Simulation summary

A 2D form of GaS was studied in HSE06@PBE, where its ionization potential equals 6.81 eV.

In experiments on unstrained Pt3Sn (Pm-3m), the volume is 16.00 Å³/atom (diffraction). L12 Pt3Sn [Pm-3m] (-1.5% biaxial strain in the (110) plane) was studied in GGA-PBEsol, where its average volume per atom equals 15.9 A^3/atom.

Within r²SCAN, AlGaP2S8 [C2, No. 5] is found to have a calculated E_gap of 2.33 eV.

Within MACE-MPA-0 (machine-learned potential), Hf5NbN6 [P-3m1, No. 164] is found to have a bulk modulus B of 281 GPa.

Within LDA, InTe [P6_3/mmc, No. 194] is found to have a second-order elastic constant C33 of 43.21 GPa and a second-order elastic constant C44 of 10.47 GPa.

Within MACE-MPA-0 (machine-learned potential), Tm4MgHgS8 [F-43m, No. 216] is found to have an average volume per atom of 24.8 A^3/atom.

Within r²SCAN, ordered In0.6Ga0.4As [R3m, No. 160] is found to have an average volume per atom of 26.2 A^3/atom.

Mg2TiSiO6 [R3, No. 146] (+1% uniaxial deformation along [0001]) was studied in rigid-ion Morse (force field), where its energy difference ΔE with respect to the unstrained lattice equals 0.807 meV atom⁻¹ and its stress along the uniaxial loading direction (positive for tension) equals 2.645 GPa.

Within GGA-PBEsol, Ba2Si [Fm-3m, No. 225] ((001) in-plane biaxial strain of +0.75%) is found to have an average volume per atom of 40.5 A^3/atom.

RhIrAl2 [P4/mmm, No. 123] was studied in r²SCAN, where its density equals 10.89 g/cm³, its mean distance to the closest neighbouring atom equals 2.581 angstrom, its unit cell dimension a equals 2.984 angstrom, its unit-cell parameter c equals 5.978 angstrom and its average distance from the Ir site to its 8 nearest neighbors equals 2.596 angstrom.

Within PET-OMat-S (machine-learned potential), ZrWC [P3m1, No. 156] is found to have a lowest optical phonon frequency at Γ (imaginary shown as negative) of 139.7 cm⁻¹.

MnZnO2 [Pmc2_1, No. 26] ((001) in-plane biaxial strain of -2%) was studied in GGA-PBE, where its average volume per atom equals 12.8 A^3/atom.